First-principles data

With PBEsol, we obtain for In$_2$PdNi (No. 123) (at the lattice parameters of Mg$_2$PdNi) (remark: without LO-TO splitting) an ω$_{max}$(Γ) of 241 1/cm.

With OFR2, we obtain for Ru₂PdPtO₈ (Immm) a mean atomic volume of 10.6 Å³/atom.

With r2SCAN+D4, we obtain for In$_3$Ga$_2$P$_3$As$_2$ (No. 44) (+1% (001) biaxial strain) an E$_{strained}$ − E$_{unstrained}$ of 1.545 meV atom⁻¹ and a mean biaxial stress (tension positive) of 1.009 GPa.

Calculations on CsAgCl$_2$ (No. 129) with r²SCAN yield an a-axis length of 5.063 Å, a lattice constant c of 9.859 Å, a ρ of 4.096 g/cm3 and an avg. NN distance r$_{NN}$ of 2.802 Å.

Calculations on Ti3Zr (Pmm2) with HSE06 (remark: doubtful: it includes the strain energy of another functional's geometry) yield a formation energy per atom of 0.06 eV/atom.

With rev-vdW-DF2, we obtain for IrIn$_2$ (No. 189) a mean atomic volume of 19.6 Å³/atom.

With HSE06, we obtain for Zr$_2$RuHg (No. 123) (at the lattice parameters of Zr$_2$RuZn) a lowest zone-center optical phonon frequency (negative if imaginary) of 100.2 1/cm.

With r²SCAN, we obtain for AgAu2TeSe3Cl (Cm) a formation energy per atom of -0.09 eV/atom.

Calculations on roquesite (CuInS$_2$) (ε$_{biax}$ = -3% in the (100) plane, all other strains zero) with WC yield an E$_{strained}$ − E$_{unstrained}$ of 21.49 meV atom⁻¹ and a mean biaxial stress (tension positive) of -5.658 GPa.

Calculations on BaVNiAs2 (I-4m2) with SevenNet-0 (machine-learned potential) yield a C$_{44}$ of 20.43 GPa, a polycrystalline Poisson's ratio ν (Hill average) of 0.353, a longitudinal wave velocity of the polycrystalline aggregate of 3.462 km s⁻¹, a transverse elastic wave velocity in the polycrystal of 1.649 km s⁻¹ and a θ$_D$^el of 199.1 K.

Calculations on Al$_2$AsSb (No. 31) with r²SCAN yield a largest Sb–ligand distance in the first coordination shell of 2.663 Å.

With PBEsol, we obtain for MgSnPAs (No. 160) a G$_{Hill}$ of 20.22 GPa, a VRH Young's modulus of 53.49 GPa, a C$_{11}$ of 91.06 GPa, a C$_{12}$ of 43.59 GPa, a C$_{13}$ of 26.96 GPa and a C$_{33}$ of 79.27 GPa.

Calculations on K$_2$PtS$_2$ (No. 71) with PET-OMAD-S (machine-learned potential) yield a mean atomic volume of 23.6 Å³/atom. In the lab, it shows a volume of 23.82 Å³/atom (diffraction).

With r²SCAN, we obtain for Sn6Si3Ge (R3m) (+1% uniaxial strain along [11-20]) (remark: without LO-TO splitting) an ω$_{max}$(Γ) of 361 1/cm.

Calculations on Mg$_2$HgZnS$_4$ (No. 156) (pressure: 1 GPa) with HSE06 yield a mean atomic volume of 22.4 Å³/atom.

With r²SCAN, we obtain for MgZn5S2Se4 (Cm) a calculated VBM–CBM gap of 2.17 eV.

With HSE06, we obtain for FeO$_2$ (No. 102) (uniaxial strain ∥ [100]: +1.6%) a largest single-site spin moment (m$_{max}$) of 1.881 μB.

Calculations on face-centered cubic Ag (uniaxial strain ∥ [111]: +0.8%) with PBEsol yield a ρλ perpendicular to the c-axis of 8.387 10⁻¹⁶ Ω m², a ρλ along the c-axis of 8.448 10⁻¹⁶ Ω m², an E$_{strained}$ − E$_{unstrained}$ of 0.405 meV atom⁻¹ and a uniaxial tensile stress (negative in compression) of 1.131 GPa.

With PBEsol, we obtain for Ta$_5$Al (No. 65) a mean atomic volume of 17.3 Å³/atom.

Calculations on TiS3 (Cmcm) (+1.5% biaxial strain in the (010) plane, other dimensions held) with r2SCAN+rVV10 yield a calculated minimum vertical band gap of 0.461 eV. In the lab, unstrained TiS3 (P21/m) shows a band gap of 1.3 eV.

Calculations on In$_3$Al$_2$P$_4$As (No. 44) with PBEsol yield a formation energy per atom of -0.33 eV/atom.

With PBEsol, we obtain for Zn$_3$Hg$_2$Te$_5$ (No. 160) a lowest zone-center optical phonon frequency (negative if imaginary) of 18.71 1/cm.

With PET-OMat-S (machine-learned potential), we obtain for MgAuCuSn (No. 216) a lowest zone-center optical phonon frequency (negative if imaginary) of 66.37 1/cm.

With r2SCAN0, we obtain for InAlPSb (No. 25) (-3% (001) biaxial strain) a calculated minimum vertical band gap of 1.695 eV.